Calculated properties

When Mo₃TeS₃ (R3̄, no. 148) is calculated with a Pourbaix diagram (r2SCAN+rVV10, with tabulated energies of ions and oxides), the dissolved plus gaseous atom fraction on an O- and H-free basis (pH = 0, E = 0 V) is 21 % and the PBR based on oxygen-containing solid products (pH 0, 0 V) is 0.0.
We ran r2SCAN+U on KLa2FeO4 (P-6m2) and found that its magnetic moment per atom is 0.00 Bohr magnetons per atom.
We ran a learned potential on La₂BiH₃ (P3̄m1, no. 164) and found that its relative energy of the lowest competing CSP structure (this crystal = 0, both MLIP-relaxed) is -30 meV atom⁻¹.
We ran r2SCAN+rVV10 on KAg₂BS₃ (C2/c, no. 15) and found that its theoretical E_gap is 1.74 eV.
When NbV3O8 (Cm) is calculated with r2SCAN+U, the ρ_calc is 4.25 g/cm^3.
We ran r2SCAN+rVV10, harmonic on PaTaO₅ (C2/c, no. 15) and found that its lowest Γ-point optical phonon frequency (r2SCAN, negative if imaginary) is 74 1/cm, its largest vibrational wavenumber at the Brillouin-zone centre (r2SCAN, LO shift omitted) is 932 1/cm, its lowest cell-doubling phonon frequency (r2SCAN, negative if imaginary) is 36 1/cm, its phonon ω_min (r2SCAN, negative if imaginary, else 0) is 0 1/cm, its highest frequency in the r²SCAN phonon dispersion is 932 1/cm and its centre of gravity of the r²SCAN vibrational density of states is 328 1/cm.
We ran HSE on thallium tetrafluoroborate (I4₁/amd, no. 141) and found that its theoretical E_gap is 7.17 eV.
We ran r2SCAN+rVV10 on Cu3SiBS5 (P1) and found that its ΔEf is -0.50 eV per atom.
We ran r2SCAN+U on NiFeAlO₄ (P4₁22, no. 91) and found that its theoretical E_gap is 1.94 eV.
We ran HSE on Ag₂HgSI₂ (Cmc2₁, no. 36) and found that its theoretical E_gap is 2.38 eV.
We ran PBE0 on CaYbO₂ (R3̄m, no. 166) and found that its ΔEf is -2.94 eV per atom.
We ran r²SCAN on Na₂AgF₄ (Cmce, no. 64) and found that its maximum local magnetic moment is 0.36 μ_B, its saturation magnetisation μ_0M_s is 0.00 T, its magnitude of the spin polarization at the Fermi level is 0.0 % and its energy gain of the FM state over the most stable alternative spin configuration is -25 meV per magnetic atom.
We ran r²SCAN on YScSi₃ (Pmmn, no. 59) and found that its theoretical E_gap is 0.00 eV.
When sulvanite (Cu₃VS₄) is calculated with r²SCAN, the magnetic moment per atom is 0.00 Bohr magnetons per atom.
We ran r2SCAN+U on Na2Ni3O6 (C2/m) and found that its volume is 10.4 A^3/atom.
When manganese oxyhydroxide (P1, no. 1) is calculated with r2SCAN+U, the volume is 8.6 A^3/atom. Experimentally, MnO(OH) (Pnma) has a volume of 8.72 Å³/atom (diffraction).
We ran GGA-PBE on lead selenite (Pnma, no. 62) and found that its theoretical E_gap is 3.29 eV. When PbSeO3 (P21/m) is measured, the band gap is 3.17 eV.
When TlAgF₆ (C2, no. 5) is calculated with r²SCAN, the ΔEf is -1.51 eV per atom.
We ran r2SCAN+U on farringtonite-type cobalt phosphate and found that its ΔEf is -2.04 eV per atom.
When CaBe₂N₂ (Pnma, no. 62) is calculated with r²SCAN, the ρ_calc is 3.16 g/cm^3, the energy relative to competing phases is 157 meV atom⁻¹ and the cohesive energy (E_coh) is 4.97 eV per atom.
When Na2TiCl4 (Pbam) is calculated with GGA-PBE, the maximum local magnetic moment is 1.50 μ_B, the saturation magnetisation μ_0M_s is 0.14 T and the energy gain of the FM state over the most stable alternative spin configuration is 0.0 meV per magnetic atom.
When LiCoFeO₃ (C2/c, no. 15) is calculated with r2SCAN+U, the ΔEf is -1.70 eV per atom.
We ran r2SCAN+U on CuNi₄O₈ (C2/m, no. 12) and found that its volume increase of the Li-filled structure relative to the unfilled host is 1.5 %, its average Li intercalation voltage is 4.28 V, its mean binding energy of lithium in the interstices is 4.28 eV per atom, its number of Li atoms inserted per formula unit is 1 and its E_hull of the Li-filled phase (that phase excluded from the hull) is 33 meV atom⁻¹.
When bismuth titanate (Fmm2, no. 42) is calculated with GGA-PBE, the magnetic moment per atom is 0.00 Bohr magnetons per atom.